Calculated properties

Q: What does HSE06 give for π-SnSe?
A: The theoretical electronic band gap is 1.6 eV.
When SnSe (cubic pi-SnS type, 64 atoms per cell, P213) is measured, the band gap is 1.28 eV (nanostructure, UV-vis-NIR absorption).

Task: estimate the r²SCAN result for FeZrP in P-62m, hexagonal.
Answer: bulk modulus B0 170 GPa

Task: estimate the r²SCAN result for BeSiB2N4 in Pmn21, orthorhombic.
Answer: E_form -1.2 eV per atom

Q: What does r2SCAN+rVV10 give for MgAc2SiN4 in P21/m, monoclinic?
A: The net magnetization is 0.0 μB/atom.

Task: estimate the r2SCAN+rVV10 result for SnCaTe2 in Cmcm, orthorhombic.
Answer: E_form -1.0 eV per atom

Task: estimate the r²SCAN result for Ta2RhO6 in P42/mnm, tetragonal.
Answer: E_form -2.5 eV per atom

Task: estimate the r2SCAN+rVV10 result for VAl2S4 in P-3m1, trigonal.
Answer: atomic volume 20 Å³/atom

Q: What does r²SCAN give for Ti4HfScZn12O7N11 in Pc, monoclinic?
A: The atomic volume is 12 Å³/atom.

Task: estimate the r²SCAN result for Tc6Ca5O24 in C2, monoclinic.
Answer: density 4.13 g/cm3, signed distance to the hull of all other phases (positive above) 17 meV atom⁻¹, cohesive energy per atom 5.46 eV per atom and electronic density of states at the Fermi level N(EF) 0.22 per eV per atom

Q: What does r²SCAN give for Zr3O in P321, trigonal?
A: The rigidity modulus is 66 GPa and the Young's modulus is 170 GPa.

Q: What does HSE06 give for ZrPtBa3Se3S3 in Cc, monoclinic?
A: The theoretical electronic band gap is 2.3 eV.

Q: What does r²SCAN give for Zr3B2N2 in R-3m, rhombohedral?
A: The atomic volume is 11 Å³/atom.

Task: estimate the PBEsol result for the (101) facet of YLa4ON4 in C2/m, monoclinic.
Answer: workfunction 1.6 eV

Q: What does r²SCAN give for SnTiAg4S6 in P3, trigonal?
A: The net magnetization is 0.0 μB/atom.

Q: What does r²SCAN give for NbSc4Sr2Ba3O13 in P4/mmm, tetragonal (remark: the magnetic order is undecided)?
A: The net magnetization is 0.0 μB/atom.

Task: estimate the HSE06 result for orthorhombic CaGe2O5.
Answer: theoretical electronic band gap 4.9 eV

Task: estimate the r²SCAN result for RuIr2Zn9 in P-3m1.
Answer: E_form -0.1 eV per atom

Q: What does r²SCAN give for Hg3Ta13Hf2 in Cmm2, orthorhombic?
A: The atomic volume is 19 Å³/atom.

Task: estimate the r²SCAN result for the (10-14) surface of HfWC2 in R-3m.
Answer: CH4 adsorption energy ΔE_ads in the molecular state from r2SCAN -0.20 eV

Q: What does r²SCAN give for Ra3(AsO4)2 in P-3m1?
A: The high-frequency relative permittivity is 3.08, the min. optical phonon freq. (Γ point) is 22 cm-1 and the highest optical phonon frequency for q → 0 including the nonanalytic term is 896 cm-1.

Q: What does PBEsol give for Ga2Cs2Te5 in C2/c, monoclinic?
A: The rigidity modulus is 6 GPa and the Young's modulus is 15 GPa.

Q: What does r2SCANh give for PdCd7Ag16Ge8S32 in P1, triclinic?
A: The signed distance to the hull of all other phases (positive above) is 20 meV atom⁻¹.

Task: estimate the HSE06 result for Zn11SnTe8Se4 in P1.
Answer: theoretical electronic band gap 1.9 eV

Q: What does r²SCAN give for the (100) surface of Au5Al6O12 in Amm2?
A: The workfunction is 5.9 eV.

Q: What does r²SCAN give for In5CuS8 thiospinel?
A: The density is 4.81 g/cm3, the signed distance to the hull of all other phases (positive above) is -7 meV atom⁻¹ and the cohesive energy per atom is 3.56 eV per atom.
In the lab, Cu0.5In2.5S4 (alloy, spinel, Fd-3m) shows a density of 4.85 g/cm³ (X-ray density).

Q: What does r²SCAN give for InHf4N in P2/m, monoclinic?
A: The net magnetization is 0.0 μB/atom.

Task: estimate the r2SCAN+rVV10 result for Sn2Sc7N6 in P63/mmc, hexagonal.
Answer: E_form -1.9 eV per atom

Task: estimate the r²SCAN result for SnTi4C3 in P63/mmc, hexagonal.
Answer: atomic volume 12 Å³/atom

Task: estimate the r²SCAN result for Al2Au2Ta2C in P-3m1, trigonal.
Answer: atomic volume 15 Å³/atom

Q: What does r²SCAN give for Ga4Zr14CsSi8Sb2 in Immm, orthorhombic?
A: The specific surface energy of the easiest face in its most favourable termination is 0.26 J/m2 and the WF of the most easily formed facet in its most stable termination is 1.80 eV.

Task: estimate the DD-RSH-CAM with spin-orbit coupling result for double perovskite WCa3O6.
Answer: theoretical electronic band gap 6.0 eV
Experimentally, it has a band gap of 3.6 eV (powder, diffuse reflectance).

Task: estimate the HSE06+D3 result for Cs8Li4Ga3AlAs8 in C2.
Answer: E_form -0.7 eV per atom